Computed values

Crystal & Symmetry & Case & Functional & Computed band gap [eV] & expt. \\
\hline
triclinic Ag1 Al2 Cu1 S2 Te2 & P1 & P1 order with 67% unlike pairs & hybrid DFT (HSE06) & 2.4 & - \\
hexagonal Mn1 N3 Sr3 & P63/m & no spin & hybrid DFT (HSE06) & 0.0 & - \\
orthorhombic Au1 Cd2 & Immm & - & hybrid DFT (HSE06) & 0.0 & - \\
monoclinic H1 Lu1 O1 Se1 & P21/m & - & HSE12s & 3.2 & - \\
tetragonal indium monoselenide & I4/mmm & - & hybrid DFT (HSE06) & 0.0 & InSe (phase not stated): band gap 1.3 eV (298 K, direct, bulk) \\
SrSnS2 & Pmc21 & - & hybrid DFT (HSE06) & 0.4 & - \\
monoclinic bismuth disulfide & C2/c & - & DFT (r2SCAN) & 0.8 & BiS2 (C2/m): optical gap 1.1 eV (at an unstated temperature, by UV-Vis-NIR spectroscopy) \\
ilmenite-type zinc metatitanate & R-3 & +1% uniaxial strain along [0001], other dimensions held & hybrid DFT (HSE06) & 4.8 & unstrained ZnTiO3 (R-3): band gap 3.06 eV \\